Computed values

crystal, symmetry, system, method, remark, result, experimental value
In4GeSb2Se, Fmm2, -, hybrid DFT (HSE06), -, theoretical Eg 0.2 eV, -
GaTa2C MAX phase, -, "Sb-for-Ga substitution, 1 of 8 replaced", BEEF-vdW, doubtful: it includes the strain energy of another functional's geometry, substitutional energy 1.1 eV, -
low-temperature monoclinic bismuth phosphate, -, "Si-for-P substitution, 25% Si substitution", LC-ωPBE, "doubtful: the cells may be in different spin or electronic states, so their differences needn't come from the stated change", theoretical widest gap in the density of states around EF 7.028 eV, "undoped BiPO4 (P21/c): band gap = 4.49 eV (powder, diffuse reflectance)"
Bi2Sb2Se3Te3, -, sheet, hybrid DFT (HSE06), -, theoretical widest gap in the density of states around EF 0.838 eV; theoretical highest occupied to lowest unoccupied eigenvalue gap 0.838 eV, -